{"formula": "monoclinic Ti4MoWC4", "sg": "Pm", "xc": "PET-MAD-S 1.6 (machine-learned potential)", "volume [Å3/atom]": 11.6}
{"formula": "tetragonal SrHg3Ga", "sg": "I4mm", "xc": "HSE06", "volume [Å3/atom]": 25.7}
{"formula": "monoclinic CdAsBr", "sg": "P21/m", "xc": "r2SCAN+D3(BJ)", "volume [Å3/atom]": 29.1}
{"formula": "monoclinic Na2SnZrSe4", "sg": "P2/m", "xc": "LDA", "volume [Å3/atom]": 23.6}
{"formula": "monoclinic YIn2Sc3O6", "sg": "C2/m", "xc": "MACE-MPA-0 (machine-learned potential)", "volume [Å3/atom]": 16.5}
{"formula": "CuHg2GaTe4", "sg": "I-42m", "xc": "PBEsol", "volume [Å3/atom]": 30.4}
{"formula": "H", "sg": "I4/mmm", "case": "at 3 GPa", "xc": "r2SCAN+D3(BJ)", "remark": "doubtful: two programs disagree under rVV10", "volume [Å3/atom]": 6.9}
{"formula": "pyrite-type PtN2", "xc": "HSE06", "volume [Å3/atom]": 9.1}
{"formula": "cubic HfAu2Zn", "sg": "Fm-3m", "xc": "PBEsol", "volume [Å3/atom]": 17.1}
{"formula": "Li2GeN2", "sg": "I4/mmm", "xc": "PET-OMat-S (machine-learned potential)", "volume [Å3/atom]": 14.9}
{"formula": "trigonal Hf3TaP4", "sg": "P3m1", "xc": "r2SCAN+rVV10", "volume [Å3/atom]": 17.3}
{"formula": "trigonal TiTaN2", "sg": "P-3m1", "xc": "LDA", "volume [Å3/atom]": 9.9}
{"formula": "orthorhombic Al6CuNi5", "sg": "Immm", "xc": "PBEsol", "volume [Å3/atom]": 13.9}
{"formula": "rocksalt CdO", "xc": "vdW-DF", "volume [Å3/atom]": 14.2, "expt.": "volume 12.94 Å³/atom (diffraction)"}
{"formula": "cubic Cu2Al", "sg": "Fm-3m", "xc": "HISS", "volume [Å3/atom]": 15.4}
{"formula": "tetragonal TiCoPtGa", "sg": "I-4m2", "case": "at 2 GPa", "xc": "PBEsol", "volume [Å3/atom]": 13.2}